Calculated properties

PuH2I3 (P-1) by r²SCAN+rVV10 → mean atomic volume 35.0 Å^3/atom
Na<sub>3</sub>Mn<sub>4</sub>F<sub>12</sub> (Im-3, no. 204) by r²SCAN+U → mean atomic volume 13.2 Å^3/atom
Sc<sub>8</sub>RhCu<sub>2</sub> (C2/m, no. 12) by DFT (r2SCAN) → mean atomic volume 20.2 Å^3/atom
Sc<sub>3</sub>Au<sub>2</sub>Ga<sub>3</sub> (Cmcm, no. 63) by DFT (r2SCAN) → mean atomic volume 18.8 Å^3/atom
Nb<sub>12</sub>PtAu<sub>3</sub> (Pmmm, no. 47) by DFT (r2SCAN) → mean atomic volume 17.6 Å^3/atom
C<sub>10</sub>H<sub>8</sub>N<sub>2</sub>O<sub>2</sub> (Pc, no. 7) by r²SCAN+rVV10 → mean atomic volume 9.0 Å^3/atom; vs measured: volume 9.66 Å³/atom (296 K, diffraction)
Hf<sub>4</sub>GaC<sub>2</sub>Se (P-6m2, no. 187) by DFT (r2SCAN) → mean atomic volume 16.1 Å^3/atom
SrY2Si6 (P6/mmm) by DFT (r2SCAN) → mean atomic volume 20.1 Å^3/atom
Mg<sub>3</sub>RhIn (Cmcm, no. 63) by DFT (r2SCAN) → mean atomic volume 19.5 Å^3/atom
Rb3PbNp2O9 (P-3m1) by DFT (r2SCAN) → mean atomic volume 16.1 Å^3/atom
Ta<sub>7</sub>W (R-3m, no. 166) by DFT (r2SCAN) → mean atomic volume 17.7 Å^3/atom
ScGaCr<sub>2</sub>O<sub>6</sub> (R3, no. 146) by r²SCAN+U → mean atomic volume 10.2 Å^3/atom
Sc<sub>2</sub>CoNiGa<sub>10</sub> (P4/mmm, no. 123) by DFT (r2SCAN) → mean atomic volume 15.8 Å^3/atom
MnIn<sub>2</sub>Br<sub>6</sub>Cl<sub>2</sub> (C2/m, no. 12) by r²SCAN+U+rVV10 → mean atomic volume 31.5 Å^3/atom
YRhGe (Cmcm, no. 63) by DFT (r2SCAN) → mean atomic volume 18.7 Å^3/atom
NbPt<sub>6</sub>Sn (P4/mmm, no. 123) by DFT (r2SCAN) → mean atomic volume 16.0 Å^3/atom
Na<sub>2</sub>BeCl<sub>4</sub> (sodium tetrachloroberyllate) (Pnma, no. 62) by DFT (r2SCAN) → mean atomic volume 23.3 Å^3/atom
Zr<sub>4</sub>Cu<sub>3</sub>Ga (Pmm2, no. 25) by DFT (r2SCAN) → mean atomic volume 17.9 Å^3/atom
C<sub>14</sub>H<sub>11</sub>N<sub>2</sub>NdO<sub>11</sub> (P-1, no. 2) by r²SCAN+rVV10 → mean atomic volume 9.8 Å^3/atom
Fr<sub>3</sub>ZnH<sub>5</sub> (I4/mcm, no. 140) by DFT (r2SCAN) → mean atomic volume 24.5 Å^3/atom
Rb<sub>7</sub>K<sub>5</sub>O<sub>6</sub> (Amm2, no. 38) by r²SCAN+rVV10 → mean atomic volume 26.6 Å^3/atom
C<sub>14</sub>H<sub>14</sub>ClNO<sub>4</sub> (Cc, no. 9) by r²SCAN+rVV10 → mean atomic volume 9.8 Å^3/atom
CoSnF<sub>4</sub> (P-1, no. 2) by r²SCAN+U → mean atomic volume 13.8 Å^3/atom
Y4Ag2AuAl (R-3m) by DFT (r2SCAN) → mean atomic volume 23.6 Å^3/atom